We ran SevenNet-l3i5 (machine-learned potential) on Ni3CuSn2 (space group P6/mmm) and found that its volume is 16 Å³/atom. We ran DFT-HSE06 on Sr2CuO2F2 (space group I4/mmm) (remark: without LO-TO splitting) and found that its highest zone-center phonon is 467 cm-1. When Ti5Pd (space group Cmmm) (+1% uniaxial strain along [100]) is calculated with DFT-PBEsol, the lowest optical phonon at the zone centre (negative if imaginary) is 73.81 cm⁻¹. When V3Ru2Ir (space group C2/m) (on the lattice of V3Co2Ir) is calculated with PET-OMat-S (machine-learned potential), the lowest optical phonon at the zone centre (negative if imaginary) is 85.41 cm⁻¹. We ran DFT-r2SCAN on HfWC (space group P31m) and found that its density of states within about 0.2 eV of the Fermi level is 0.413 states/eV per atom. When sodium ozonide (space group P21) (at 10 GPa) is calculated with AM05 (remark: doubtful: the cells may differ in a second way, such as a distortion that only some of them made, so their differences needn't come from the stated change), the density of states within about 0.2 eV of the Fermi level is 0.537 states/eV per atom. When Sn2HgO2Cl2 (space group C2/m) is calculated with DD-r2SCANH, the calculated band gap is 3.6 eV. When Ba2TiTaO6 (space group P4/mmm) (on the lattice of Ba2AlTaO6) is calculated with DFT-HSE06, the density of states within about 0.2 eV of the Fermi level is 0.130 states/eV per atom. When ZrPdZnIn (space group Imm2) is calculated with HSEsol, the volume is 17 Å³/atom. When ScCu3 (space group Fm-3m) (on the lattice of ScZn3) is calculated with DFT-r2SCAN, the density of states within about 0.2 eV of the Fermi level is 0.628 states/eV per atom and the mean Fermi velocity is 5.482 10⁵ m/s. When Hf2InS (space group R3m) is calculated with SOGGA11, the volume is 21 Å³/atom. We ran PET-OMat-S (machine-learned potential) on VNb5N6 (space group P-62m) and found that its volume is 11 Å³/atom. When SnO2 (P42/mnm) is measured, the volume is 11.92 Å³/atom (diffraction). When rutile stannic oxide is calculated with SOGGA, the volume is 12 Å³/atom. When InGa2AlP4 (space group P3m1) is calculated with PET-MAD-S 1.6 (machine-learned potential), the formation energy is -0.5 eV/atom. We ran DFT-HSE06 on V4CrFe (space group P4/mmm) (+2% biaxial strain in the (001) plane) and found that its calculated band gap is 0.0 eV. When Ta5VCN5 (space group P3m1) is calculated with BEEF-vdW, the density of states within about 0.4 eV of the Fermi level is 0.309 states/eV per atom. When TaNi2In (space group Fm-3m) is calculated with DFT-HSE06, the volume is 14 Å³/atom. We ran DFT-HSE06 on Fr2CdH4 (space group I4/mmm) (on the lattice of Fr2MgH4) and found that its calculated band gap is 2.4 eV. We ran DFT-HSE06 on Hg7S5Te2 (space group R3m) and found that its calculated band gap is 0.0 eV. We ran DFT-HSE06 on Mg2CoSn (space group P63/mmc) and found that its bulk modulus is 82 GPa. We ran DFT-PBEsol on Ba2ZnAs2 (space group Ibam) and found that its formation energy is -1.0 eV/atom. We ran HISS on CoSb2-type iridium pernitride and found that its calculated smallest direct gap is 2.288 eV. We ran N12 on ordered In0.5Ga0.5P (space group Cmmm) (at 3 GPa) and found that its volume is 23 Å³/atom. We ran MACE-MPA-0+D3(BJ) (machine-learned potential) on ScAl3GeO8 (space group Cm) (remark: doubtful: the cell and its end members may not have kept one structure) and found that its energy of mixing from Al4GeO8 and Sc4GeO8 in the C2/m structure is 8.451 meV/atom. We ran DFT (LDA) on Ruddlesden-Popper strontium orthotitanate (space group I4/mmm) and found that its calculated smallest direct gap is 2.114 eV. We ran DFT-r2SCAN on Pt3Ni2Ag (space group P4/mmm) (remark: doubtful) and found that its formation energy is -0.1 eV/atom. When Mo2RuNi (space group I4/mmm) is calculated with BLYP, the density of states within about 0.2 eV of the Fermi level is 0.614 states/eV per atom, the mean Fermi velocity is 5.804 10⁵ m/s and the energy relative to the P4/mmm structure is 10.41 meV/atom. When Ag7Sn (space group Fm-3m) (+1% biaxial strain in the (111) plane) is calculated with DFT-PBEsol, the density of states within about 0.2 eV of the Fermi level is 0.255 states/eV per atom, the energy relative to the unstrained cell is 2.086 meV/atom and the mean in-plane stress, positive in tension is 1.869 GPa. We ran DFT-HSE06 on ordered Mg3Al0.5Ga0.5 (space group P4/mmm) (on the lattice of Mg6AlSn) and found that its calculated band gap is 0.0 eV. We ran DFT-PBEsol on CoSr2I6 (space group C2/m) (remark: doubtful: it includes the strain energy of another functional's geometry) and found that its formation energy is -1.3 eV/atom. We ran PET-OMat-S+D3(BJ) (machine-learned potential) on SrCuCl4 (space group I4/mcm) (remark: not the ground state) and found that its formation energy is -1.7 eV/atom. When Ca3AuAl3Si2 (space group P-62m) is calculated with DFT-PBEsol (remark: without LO-TO splitting), the highest zone-center phonon is 312 cm-1.